Computed values

rubidium silver bromide (RbAgBr2) (#166) | PET-OMat-S (machine-learned potential) | average volume per atom: 32 Å^3/atom
Sc2ZrTiAg8 (I4/mmm) | r²SCAN | average volume per atom: 18 Å^3/atom
trigonal Cs3Bi2Br9, biaxially strained by +3% in the (0001) plane | rev-vdW-DF2 | average volume per atom: 41 Å^3/atom [lab value: unstrained Cs3Bi2Br9 (P-3m1): volume 38.79 Å³/atom (diffraction)]
SnPbSi2O8 (P2/m) | r²SCAN | average volume per atom: 10 Å^3/atom
CaMg2NSb (#123) | rVV10 | average volume per atom: 19 Å^3/atom
rock-salt CaTe (#225) | r²SCAN | average volume per atom: 33 Å^3/atom [lab value: volume 31.93 Å³/atom (diffraction)]
Ti2Pd intermetallic (#129) | MS-B86bl | average volume per atom: 16 Å^3/atom [lab value: Ti2Pd (I4/mmm): volume 16.00 Å³/atom (diffraction)]
NbPtCu intermetallic (#187) | BLYP | average volume per atom: 16 Å^3/atom
Ta4CuAg2 intermetallic (#65) | r²SCAN | average volume per atom: 17 Å^3/atom
MoV2TaC4 (Pmm2) | HSE | average volume per atom: 10 Å^3/atom
chalcopyrite CuGaTe2 | HSE | average volume per atom: 28 Å^3/atom
zinc titanium oxide (Zn2TiO4) (#74) | HISS | average volume per atom: 11 Å^3/atom [lab value: Zn2TiO4 (P4322): volume 10.81 Å³/atom (diffraction)]
magnesium cadmium mercury telluride (MgCdHg2Te4) (#6) | GGA-PBEsol | average volume per atom: 34 Å^3/atom
Sc2TeS (#194), biaxially strained by -3.6% in the (0001) plane | GGA-PBEsol | average volume per atom: 19 Å^3/atom
InAl3PAs3 (#25), external pressure of 4 GPa | LDA | average volume per atom: 22 Å^3/atom
Ba2LaTaO6 (C2/m), -3% biaxial strain in the (001) plane | r2SCAN+D3(BJ) | average volume per atom: 16 Å^3/atom
titanium molybdenum carbide (Ti2Mo2C3) (#12) | HSE | average volume per atom: 11 Å^3/atom
Al4As3Sb (R3m) | HSE | average volume per atom: 24 Å^3/atom
LaY4Cu (P4/mmm) | GGA-PBEsol | average volume per atom: 28 Å^3/atom
Ca2V2O7 (C2/m) | PET-OMAD-S (machine-learned potential) | average volume per atom: 15 Å^3/atom
Mg3Zn4Te7 (R3m) | HSE | average volume per atom: 31 Å^3/atom
Ga3AlN4 (P3m1), -2.4% biaxial strain in the (0001) plane | GGA-PBEsol | average volume per atom: 11 Å^3/atom
titanium niobium tantalum carbide (TiNbTaC3) (#44) | GGA-PBEsol | average volume per atom: 11 Å^3/atom
Mg3Hg4S5Se2 (#160) | GGA-PBEsol | average volume per atom: 25 Å^3/atom
BSe (Fmm2) | rev-vdW-DF2 | average volume per atom: 17 Å^3/atom
MgZnS2 (P3m1), +3% uniaxial strain along [1-100] | GGA-PBEsol | average volume per atom: 21 Å^3/atom
Na3SbSe4 (#121) | PET-OMAD-S (machine-learned potential) | average volume per atom: 33 Å^3/atom [lab value: Na3SbSe4 (I-43m): volume 26.38 Å³/atom (diffraction)]
SnMo3Se2Te6 (#156) | LDA | average volume per atom: 24 Å^3/atom
BeAg2GeTe3Se (#1), biaxially strained by +3% in the (001) plane | LDA | average volume per atom: 26 Å^3/atom
Al2In2N2PAs (#25), biaxially strained by +1% in the (100) plane | GGA-PBEsol | average volume per atom: 18 Å^3/atom
lithium bismuth chloride (LiBiCl6) (#149) | LDA | average volume per atom: 22 Å^3/atom
Cu2ZnSiS4 (Pmn21), +2.25% uniaxial strain along [001] | r²SCAN | average volume per atom: 18 Å^3/atom [lab value: unstrained Cu2ZnSiS4 (Pmn21): volume 18.26 Å³/atom (296 K, diffraction)]